[PBEsol] cubic BaTiO3: average volume per atom = 13 Å3/atom [measured: volume 13.14 Å³/atom (298 K, diffraction)]
[HSEsol] MoSnS4 [C2/m, No. 12]: computed energy gap = 0.0 eV
[PBE] YSc2In2N5 [R3m, No. 160], under uniaxial strain of +0.75% in the [11-20] direction (remark: doubtful): average electron effective mass = 0.56 m0
[MACE-MPA-0 (machine-learned potential)] CoCuSi2 [Pmn2_1, No. 31], -2.25% (100) biaxial strain, out-of-plane dimension fixed: E_strained − E_unstrained = 12.99 meV/atom, average of the two in-plane principal stresses (tension taken as positive) = -7.849 GPa
[PET-MAD-S 1.6 (machine-learned potential)] Zn3O4 [Fd-3m] (remark: without LO-TO splitting): highest-frequency Γ mode without LO–TO splitting = 610 1/cm
[PBE] TaNbAsP [Imm2, No. 44], under uniaxial strain of +2% in the [100] direction: computed energy gap = 0.0 eV
[PBE] Co2NiSn6 [P-3m1, No. 164]: average DOS within approximately ±0.2 eV of the Fermi level = 0.427 states/eV per atom
[Stillinger-Weber (force field)] Zn3STe2 [P3m1]: average volume per atom = 25 Å3/atom